DFT results

antifluorite dimagnesium germanide (Fm-3m) / DFT-LDA / volume: 20.7 Å^3/atom
ordered In0.5Al0.5N (P3m1), biaxial ε∥ = +0.8%, (0001) plane / GW (G0W0@PBE) / calculated lowest direct band-gap energy E_dir: 1.896 eV [expt.: In0.5Al0.5N (alloy, wurtzite, P63mc): optical gap = 2.56 eV (film, sputtered on sapphire, degenerate n-type 10^20-10^21 cm-3, Burstein-Moss shifted)]
Ta4AsP3 (C2) / PET-OMAD-S (machine-learned potential) / volume: 15.9 Å^3/atom
Al2Cu (Immm) / DFT-LDA / calculated Eg: 0.00 eV [expt.: Al2Cu (Al2Cu type, I4/mcm): band gap = 0 eV (a metal, no gap)]
zinc-blende Si0.5Ge0.5, (001) in-plane biaxial strain of -2.4%, no out-of-plane cell relaxation / PET-OMat-S (machine-learned potential) / lowest q = 0 optical phonon frequency ν_opt (minus sign if imaginary): 417.1 cm^-1
LiNaS (F-43m) / PET-OMAD-S (machine-learned potential) / B0: 43 GPa
hcp titanium, at 3 GPa / GFN1-xTB (tight binding) (remark: without LO-TO splitting) / maximum zone-center phonon frequency (no LO-TO splitting): 312 cm^-1
YScN2 (P4/mmm) / GGA-PBEsol (remark: doubtful: the cell and its end members may not have kept one structure) / energy of mixing ΔE_mix (reference states: ScN and YN, both in space group Fm-3m): 87.75 meV atom⁻¹
dilithium oxide (Fm-3m) / GW (G0W0@PBEsol) / calculated lowest direct band-gap energy E_dir: 7.870 eV
CaC2 (I4/mmm), +2.4% biaxial strain in the (100) plane / r²SCAN (remark: without LO-TO splitting) / maximum zone-center phonon frequency (no LO-TO splitting): 1889 cm^-1 [expt.: unstrained CaC2 (I4/mmm): highest zone-centre phonon = 1860 cm⁻¹ (powder)]
cubic cerium(IV) oxide, (001) in-plane biaxial strain of +1.5%, no out-of-plane cell relaxation / MS2 / energy difference ΔE with respect to the unstrained lattice: 7.595 meV atom⁻¹ / half-trace of the in-plane stress tensor (compression negative): 6.600 GPa
fcc lanthanum metal / AM05 / DOS near EF (about ±0.4 eV): 1.604 states/eV per atom